Formula & Space group & Functional & Remark & Highest Γ-point phonon frequency [cm⁻¹] & observed \\
\hline
GeSiSe$_{3}$ & C2/m, No. 12 & r2SCAN+rVV10 & without LO-TO splitting & 492 & - \\
olivine-type NaTmGeO$_{4}$ & - & r2SCAN meta-GGA & without LO-TO splitting & 848 & - \\
YPd$_{2}$Si$_{2}$ (yttrium palladium silicide) & I4/mmm, No. 139 & r2SCAN meta-GGA & without LO-TO splitting & 438 & - \\
BiPdSbO6 & P312 & r2SCAN meta-GGA & without LO-TO splitting & 648 & - \\
P$_{2}$Se & P2$_{1}$/m, No. 11 & r2SCAN+rVV10 & without LO-TO splitting & 459 & - \\
WN & Pm-3m & r2SCAN meta-GGA & without LO-TO splitting & 594 & - \\
MgTa$_{2}$S$_{4}$ (magnesium tantalum sulfide) & Imm2, No. 44 & r2SCAN meta-GGA & without LO-TO splitting & 398 & - \\
Pt₂TbSi₂ & I4/mmm & r2SCAN meta-GGA & without LO-TO splitting & 444 & - \\
rhombohedral GdCr$_{3}$(BO$_{3}$)$_{4}$ & - & r2SCAN+U & without LO-TO splitting & 1331 & highest zone-centre phonon 1325 cm⁻¹ (powder, IR absorption in KBr) \\
Co(NO$_{3}$)$_{2}$·2H$_{2}$O & P2$_{1}$/c, No. 14 & r2SCAN+U+rVV10 & without LO-TO splitting & 3662 & - \\
Cu$_{2}$HgSiSeS$_{3}$ & Cm, No. 8 & r2SCAN meta-GGA & without LO-TO splitting & 492 & - \\
PtSnSe$_{4}$ (platinum tin selenide) & C2/m, No. 12 & r2SCAN+rVV10 & without LO-TO splitting & 234 & - \\